Pb4O2(SO4)(OH)2 (P-1) / r²SCAN+rVV10 / compression modulus 34 GPa
Zr2Be15Al2 (R-3m) / r2SCAN / mass density 3.17 g/cm³ / energy relative to the most stable decomposition products 68 meV/atom / cohesive energy 4.18 eV/atom / total density of states (TDOS) at E_F 0.23 per eV per atom
Mg3Al2Si3O12 (Ia-3d) / a hybrid's calculation of manganese's light (HSE06 ΔSCF on r²SCAN+U's structure, scaled to measurement) / Mn²⁺ emission energy 2.16 eV
AgCu2VO4 (C2/c) / r2SCAN / compression modulus 58 GPa